Computed values

AlV₂C (R3m) | r²SCAN+D3(BJ)-ATM | volume 11.7 Å³ per atom
InMg₂N (R3̄m) | DFT-HSE06 | density of states within about 0.2 eV of the Fermi energy 0.173 states/eV per atom
Fe₂La₃N₃P₂ (I4/mmm), (100) slab, 5.6 Å film | DFT-r2SCAN | average distance from each atom to its closest neighbor 2.075 Å | minimum interatomic distance 1.674 Å
Zn₆S₅Te (C2), (100) slab, 5.8 Å film | r²SCAN+D3(BJ)-ATM | theoretical band gap Eg 2.31 eV
Cu9Zn2Ge (P4/mmm), neutral Zn-on-Ge antisite, 48-atom cell, from the pure elements | DFT-HSE06 (remark: doubtful: it includes the strain energy of another functional's geometry) | defect formation energy -0.23 eV
δ-WN (P6̄m2), point defect Rh_W, 1 in 18 | DFT-r2SCAN | lattice parameter a 2.857 Å | unit-cell parameter c 2.897 Å | average nearest-neighbor distance at the 6-coordinate dopant site 2.357 Å | volume change per atom 0.527 %
Al₃Np (Pm3̄m), neutral point defect V_Al, 32-atom cell, Al-rich | PET-OMat-S (machine-learned potential) (remark: not the ground state) | defect formation energy 1.81 eV
Sn₇CdO₈ (Pmm2), nanosheet, 2 layers | r²SCAN+rVV10 (remark: doubtful) | ionization energy 4.85 eV
Ga₂Ni₉As (P4/mmm), neutral point defect V_Ga, 48-atom cell, from the pure elements | DFT-PBEsol | defect formation energy 3.49 eV
Bi₂Mg₂RbCs (P4mm), neutral point defect Rb_Cs, 48-atom cell, from the pure elements | DFT-PBEsol | defect formation energy 0.07 eV
ScY3O6 (R-3), Mn at the Y position, 8.33% Mn doping | DSH | theoretical largest gap near EF 5.280 eV | theoretical E_gap (HOMO-LUMO) 5.280 eV | total spin magnetic moment of the cell 4 Bohr magnetons | maximum spin magnetic moment on a single atom 3.677 Bohr magnetons
BiPdMg₄ (C2/c), neutral point defect V_Mg (4-fold site), 24-atom cell | r²SCAN+SOC | density of states within about 0.4 eV of the Fermi energy 0.328 states/eV per atom
Na₂CN₂ (C2/m), (100) slab, 9.5 Å film | PET-MAD-S 1.6 (machine-learned potential) | surface energy γ 0.67 J/m²
Ga₄Ni₂CoCa (R3̄m), (112̄0) slab, 8.0 Å film | DFT-r2SCAN | density of states within about 0.2 eV of the Fermi energy 0.556 states/eV per atom
CuYS₂ (P3m1) | DFT-r2SCAN | electron effective mass 0.77 m_0
c-BAs, point defect Fe_B, 1 in 27 | BEEF-vdW | substitution energy E_sub 2.24 eV
Cu₁₀Pt₂PdCo (Pm) | MACE-MPA-0 (machine-learned potential) | E_form -0.02 eV per atom
AuV (P2₁/m), (100) slab, 10.9 Å film | DFT (LDA) | density of states within about 0.2 eV of the Fermi energy 0.836 states/eV per atom
β-HgS (F4̄3m), point defect Ta_Hg, 1 in 16 | DFT-HSE06 (remark: doubtful: the moment doesn't fit the electron count, so bands are partly filled on this k-mesh) | theoretical largest gap near EF 0.472 eV | theoretical E_gap (HOMO-LUMO) 0.000 eV | total spin magnetic moment of the cell 2.75 Bohr magnetons | maximum spin magnetic moment on a single atom 1.126 Bohr magnetons [experiment: HgS (F-43m): optical gap = 0.54 eV (film, absorption edge from transmission and reflection)]
LaMg₄Ba₃ (P4/mmm), (110) slab, 11.7 Å film | DFT-PBEsol | work function φ 2.59 eV
In3GaSbAs3 (Pm) | DFT-PBEsol (remark: doubtful: the cell and its end members may not have kept one structure) | mixing enthalpy with respect to Amm2 In₃GaAs₄ and Amm2 In₃GaSb₄ 12.78 meV per atom
Zn₅PtLa₆ (C2/m), neutral point defect Znᵢ, 36-atom cell, from the pure elements | AM05 (remark: doubtful: it includes the strain energy of another functional's geometry) | defect formation energy 0.23 eV
In₅NiPd₄ (P4/mmm), (110) slab, 9.0 Å film | DFT-PBEsol | surface energy γ 0.96 J/m²
FeMnCaSi₂ (I4̄m2), (100) slab, 3.8 Å film | DFT-PBEsol | work function φ 3.72 eV
Au₄GeSb₃ (Pm3̄m) | DFT-HSE06 | density of states within about 0.4 eV of the Fermi energy 0.381 states/eV per atom
ScHfPt6 (P4/mmm), neutral Hf-on-Sc antisite, 32-atom cell, from the pure elements | DFT-PBEsol | defect formation energy -0.14 eV
Ga₁₂Mg (Im3̄), neutral point defect Gaᵢ, 26-atom cell, Mg-rich | DFT-r2SCAN | defect formation energy 0.63 eV
AlFeCr₂ (F4̄3m), (110) slab, 6.0 Å film | WC (remark: doubtful) | density of states within about 0.2 eV of the Fermi energy 0.919 states/eV per atom | spin polarization around the Fermi energy -23.26 % | maximum spin magnetic moment on a single atom 2.678 Bohr magnetons
RuTiSi (Pnma), (010) slab, 5.9 Å film | DFT-r2SCAN | average distance from each atom to its closest neighbor 2.408 Å | film thickness measured between the outermost atomic centers 4.340 Å | minimum interatomic distance 2.351 Å
CrAsTe (P2₁3), neutral point defect As_Cr, 24-atom cell, from the pure elements | PET-OMat-S (machine-learned potential) | defect formation energy 0.69 eV
AlGa₄Ag₃Ca₂ (P4̄m2), neutral point defect V_Ag (5-fold site), 30-atom cell, from the pure elements | PET-MAD-S 1.6 (machine-learned potential) | defect formation energy 0.67 eV
ZnCu₂SiS₃Te (Cm) | TM | theoretical band gap Eg 0.96 eV